Simulation summary

Formula; Symmetry; Case; Functional; Remark; Result; measured
PNSe; I212121, #24; -; DD-r2SCANH; -; computed minimum direct band gap 3.488 eV; -
ScO2 (scandium dioxide); C2/m, #12; -; DFT (r2SCAN); -; computed minimum direct band gap 4.079 eV; -
Cd2Zn3S3Se2; R3m; -; hybrid DFT (HSE06); -; computed minimum direct band gap 1.710 eV; -
KAgO2; C2/c; -; r2SCAN+D4; -; computed minimum direct band gap 1.829 eV; -
strontium zinc phosphide (SrZn2P2); I4/mmm, #139; -; DFT (PBEsol); doubtful: the gap is so narrow that the bands may be crossed or inverted; computed minimum direct band gap 0.578 eV; SrZn2P2 (P-3m1): smallest direct gap = 1.89 eV (powder, diffuse reflectance)
potassium cadmium chloride (K3Cd2Cl7); I4/mmm, #139; -; r2SCAN+D3(BJ); -; computed minimum direct band gap 3.740 eV; -
rubidium cadmium bismuth iodide (RbCdBiI6); P312, #149; external pressure of 6 GPa; DD-PBE0; -; computed minimum direct band gap 3.649 eV; -
potassium indium bromide (K3In2Br5); I4/mmm, #139; sheared by +3.38% between the [110] and [001] axes; hybrid DFT (HSE06); -; "computed minimum direct band gap 2.518 eV; strain-induced change in total energy 0.563 meV per atom; shear component of the stress tensor 0.143 GPa"; -